DFT results

compound	symmetry	system	observed	theory	remark	result
fluorite-type nickel disilicide	-	8 GPa	NiSi2 (Fm-3m) at ambient pressure: volume = 13.17 Å³/atom (diffraction)	PET-MAD-S 1.6 (machine-learned potential)	-	volume 12.4 Å³ per atom
tetragonal PZT 50/50 (Pb2ZrTiO6)	P4/mmm, tetragonal	-	-	MACE-MPA-0 (machine-learned potential)	-	formation energy -2.47 eV per atom
Ga4Se3S	P3m1	-1.2% biaxial strain in the (0001) plane	unstrained Ga4Se3S (alloy, P-6m2): highest zone-centre phonon = 324.9 cm⁻¹ (300 K, Raman scattering)	SevenNet-l3i5+D3(BJ) (machine-learned potential)	without LO-TO splitting	highest zone-center phonon 308 cm⁻¹
Zr2V2WMo	C2/m	-	-	SevenNet-0 (machine-learned potential)	-	bulk modulus 169 GPa
Ni2Si3	P-3m1	-	-	DFT (PBE)	-	volume 12.9 Å³ per atom
orthorhombic O6 Pb3 Se1	Cmcm, orthorhombic	in the Pb3SO6 lattice	-	r2SCAN+rVV10	-	electron effective mass 0.49 electron masses
HfTiIr2Si4	Pm	-	-	SCAN	-	density of states within about 0.2 eV of the Fermi level 0.498 states/eV per atom
orthorhombic Au1 Bi1 Nb2 O6	Pmm2, orthorhombic	(100) biaxial strain, ε = -3%	-	DFT (PBEsol)	-	longest distance from Au to its first shell of neighbours 3.173 Å; strain normal to the (100) plane 2.221 %
rhombohedral S1 Se1 Zn2	R3m, rhombohedral	uniaxially strained by +0.75% along [1-100]	-	Stillinger-Weber (force field)	-	volume 21.5 Å³ per atom
rutile germanium oxide	-	(001) in-plane biaxial strain of +1%, no out-of-plane cell relaxation	-	DFT (PBE)	-	hole mass (harmonic mean over directions) 1.330 m_e
ZrSiS4	R-3m	-	-	PET-OMat-S (machine-learned potential)	without LO-TO splitting	highest zone-center phonon 413 cm⁻¹
lithium calcium hexafluoroaluminate (LiCAF)	-	(0001) biaxial strain, ε = +1.5%	unstrained LiCaAlF6 (P-31c): volume = 11.63 Å³/atom (diffraction)	PET-OMat-S (machine-learned potential)	-	volume 12.3 Å³ per atom